LaLiCu2Ni2 (P-3m1, #164) by LDA (VWN) -> computed bandgap 0.00 eV
GeC (P-4m2, #115), lattice fixed to that of SiC by PBEsol -> computed bandgap 0.00 eV
ZrMo7 (P4/mmm, #123) by PBEsol -> computed bandgap 0.00 eV
Au3Cu (Pmmn) by HSE12s -> computed bandgap 0.00 eV; vs expt.: Au3Cu (ordered L1_2, Pm-3m): band gap 0 eV (metallic, no gap)
InGa3N3Sb (Cm) by HSE06 -> computed bandgap 0.00 eV
Ca2LaPt2PdPb3 (Amm2, #38) by HSE06 -> computed bandgap 0.00 eV
Mn2CoGe (P4/mmm, #123), under biaxial strain of +3% in the (001) plane, other dimensions fixed by PBEsol+SOC -> computed bandgap 0.00 eV
Mg2AgBr5 (Cmcm) by HSE06 -> computed bandgap 3.63 eV
Na2BrI (Imma, #74) by HSEsol -> computed bandgap 4.46 eV
TiSnTaS6 (P3m1, #156), +0.5% uniaxial strain parallel to [11-20] by HSE06+D3(BJ) -> computed bandgap 0.00 eV
Co2Ir2NiAg (Amm2, #38) by r2SCAN -> computed bandgap 0.00 eV
Hf3Zr2MnGaSb2 (Amm2, #38), spin-paired calculation by TPSS -> computed bandgap 0.00 eV
alpha-GeSe, -3% isotropic strain within the (001) plane by PBEsol0 -> computed bandgap 1.74 eV; vs expt.: unstrained GeSe (Pnma): band gap 1.2 eV (optical)
Ti3Co2Au3 (P-62m, #189), +1.12% [11-20]/[0001] shear strain by LAK -> computed bandgap 0.00 eV
ScZr2Ag3Al3 (Amm2, #38) by MVS -> computed bandgap 0.00 eV
SnSc6Te10 (R-3m, #166), +1.5% isotropic strain within the (0001) plane by rVV10 -> computed bandgap 0.31 eV
Ir8CuAg (P4/m) by HSE06 -> computed bandgap 0.00 eV
Sn2TiO4 (P42/mbc, #135) by HSE06 -> computed bandgap 2.06 eV; vs expt.: optical gap 1.5 eV (roughly, the onset of the photovoltage, at an unstated temperature, by surface photovoltage spectroscopy, on a powder)
TlSeS (P21/c), at 1.5 GPa by HSE06+D3(BJ) -> computed bandgap 1.00 eV
Cd2SnO4 (C2/m, #12) by SCAN -> computed bandgap 0.90 eV
ZnGaF5 (Immm), +1.5% uniaxial strain along [100] by PBEsol -> computed bandgap 3.66 eV
L12 MnPt3 (Pm-3m, #221), ferromagnetic alignment by r²SCAN+SOC -> computed bandgap 0.00 eV
Mn5B2Sn (I4/mcm, #140) by PBEsol -> computed bandgap 0.00 eV
Fe2Ge4SeTe5 (C2/m, #12) by PBEsol -> computed bandgap 0.00 eV